We ran GGA-PBEsol on BaCaCdSb2 (space group Cmc21) and found that its theoretical band gap is 0.20 eV.
We ran HSE06 on BiSbAs2 (space group R3m) and found that its theoretical band gap is 0.00 eV.
We ran HSEsol on WRu4NiAl2 (space group R-3m) (biaxial ε∥ = -2.4%, (10-10) plane) and found that its density of states within about 0.2 eV of the Fermi level is 0.443 states/eV per atom.
When Pb3Si3C8 (space group R3m) is calculated with MACE-MPA-0 (machine-learned potential) (remark: doubtful: it relaxed to a cell whose proportions differ from the given one's by over 8%), the elastic constant C44 is 23.94 GPa, the Poisson's ratio (Hill average) is 0.395, the longitudinal speed of sound in a polycrystal is 5.032 km/s, the transverse speed of sound in a polycrystal is 2.093 km/s and the elastic Debye temperature is 299.6 K.
When Co6PtPd (space group P4/mmm) (+3.6% strain along the [110] axis, no transverse cell relaxation) is calculated with PBEsol+SOC, the net magnetic moment is 1.40 μB per atom.
We ran HSE06 on Ti4CoAg3 (space group P4/mmm) and found that its theoretical band gap is 0.00 eV.
When AsCl5 (space group C2/m) (at 1 GPa) is calculated with GW (G₀W₀@r2SCAN), the theoretical band gap is 3.05 eV.
We ran GGA-PBEsol on Au2CdPbS3Te (space group Cm) (on the lattice of Ag2CdPbS3Te) (remark: doubtful: a control may not isolate what it is meant to, or may not be quite as described) and found that its density of states within about 0.2 eV of the Fermi level is 0.392 states/eV per atom, its shear modulus (Hill average) is 5.95 GPa and its Young's modulus (Hill average) is 16.67 GPa.
We ran SevenNet-0 (machine-learned potential) on Ba3Nb2ZrO9 (space group P-3m1) and found that its shear modulus (Hill average) is 73.00 GPa, its Young's modulus (Hill average) is 189.1 GPa, its elastic constant C11 is 247.6 GPa, its elastic constant C12 is 102.7 GPa, its elastic constant C13 is 112.1 GPa and its elastic constant C33 is 237.1 GPa.
We ran PBEsol+SOC on CoPtRh3Al3 (space group P4mm) and found that its theoretical band gap is 0.00 eV.
We ran r²SCAN on Ca2TiBiSe6 (space group R-3) and found that its theoretical band gap is 0.00 eV.
We ran HSE06 on In3GaTa4O16 (space group C2) and found that its theoretical band gap is 5.25 eV.
We ran LDA on WTi2Ge3 (space group Amm2) and found that its density of states within about 0.2 eV of the Fermi level is 0.524 states/eV per atom.
We ran GGA-PBEsol on Cd2Mg5S4Se3 (space group R3m) and found that its formation energy is -1.11 eV per atom.
We ran HSE06 on Ti4CoNi3 (space group P-1) (ordering with P-1 symmetry, 50% of pairs unlike) and found that its theoretical band gap is 0.00 eV.
We ran LAK on K2Au2ZrTe4 (space group C222) and found that its formation energy is -0.76 eV per atom.
We ran PET-OMat-S (machine-learned potential) on Ni7Ag (space group Fmm2) and found that its shear modulus (Hill average) is 65.15 GPa, its Young's modulus (Hill average) is 174.6 GPa, its Poisson's ratio (Hill average) is 0.340, its longitudinal speed of sound in a polycrystal is 5.391 km/s, its transverse speed of sound in a polycrystal is 2.655 km/s and its elastic Debye temperature is 391.5 K.
We ran optB88-vdW on Ta3WAl12 (space group Immm) (biaxial ε∥ = +3%, (001) plane) and found that its density of states within about 0.4 eV of the Fermi level is 0.309 states/eV per atom.
When CdPd5Zn2 (space group P4_2/mmc) is calculated with MACE-MPA-0 (machine-learned potential), the highest zone-centre vibration of the computed cell is 209.2 cm⁻¹ and the energy relative to the I4/mmm order is -24.01 meV/atom.
When CoPd4 (space group I4/m) (spins alternating (001) planes) is calculated with GGA-PBEsol, the density of states within about 0.4 eV of the Fermi level is 1.622 states/eV per atom, the largest spin moment on one atom is 2.069 μB and the energy relative to the ferromagnetic start is 176.2 meV per Co atom.
When Ca2Ti2SnO8 (space group C2/m) (-1.5% uniaxial strain along [001]) is calculated with GGA-PBEsol, the energy relative to the unstrained cell is 1.667 meV/atom and the uniaxial stress, positive in tension is -2.749 GPa.
When Cs2TeO3 (space group P321) is calculated with GGA-PBEsol, the shear modulus (Hill average) is 7.18 GPa, the Young's modulus (Hill average) is 19.27 GPa, the elastic constant C11 is 35.94 GPa, the elastic constant C12 is 18.78 GPa and the elastic constant C13 is 11.13 GPa.
When LaZn2In (space group Cmcm) is calculated with r²SCAN, the volume is 22.2 Å³ per atom.
We ran BEEF-vdW on Ti4CrN5 (space group R-3m) (in the Hf4CrN5 lattice) and found that its net magnetic moment is 0.27 μB per atom.
When MoSn2S2Se4 (space group C2/m) is calculated with rev-vdW-DF2, the net magnetic moment is 0.07 μB per atom.
In the lab, CdTe (P63mc) shows a band gap of 1.47 eV (film, UV-Vis absorption). We ran r2SCANh on wurtzite CdTe and found that its theoretical band gap is 1.69 eV.
When HfCo2Sn (Fm-3m) is measured, the volume is 15.03 Å³/atom (diffraction). When Heusler HfCo2Sn is calculated with GGA-PBEsol, the volume is 14.7 Å³ per atom.
When ZnV2O6 (space group C2) (-1% [100] uniaxial strain) is calculated with GGA-PBEsol, the energy relative to the unstrained cell is 0.230 meV/atom and the uniaxial stress, positive in tension is -0.316 GPa.
When C2H7N3O2 (space group P-1) (pressurized to 4 GPa) is calculated with PBEsol+D3, the theoretical smallest direct gap is 3.605 eV.
When NdScAs (space group I4/mmm) is calculated with SevenNet-l3i5 (machine-learned potential) (remark: without LO-TO splitting), the highest zone-center phonon frequency is 245 cm⁻¹.
We ran HSE06 on zinc-blende SiGe and found that its lattice constant a is 5.551 Å, its density is 3.911 g/cm³, its mean distance to the nearest neighbour is 2.404 Å, its shortest distance from Si to its first shell of neighbours is 2.404 Å and its longest distance from Si to its first shell of neighbours is 2.404 Å.
In the lab, unstrained Co (P63/mmc) shows an ordered moment of 1.71 μB (powder, for Co). We ran r²SCAN on epsilon-Co (space group P4_132) (biaxial ε∥ = -2.4%, (001) plane) and found that its density of states within about 0.4 eV of the Fermi level is 0.874 states/eV per atom, its spin polarisation near the Fermi level is -71.46 % and its largest spin moment on one atom is 1.849 μB.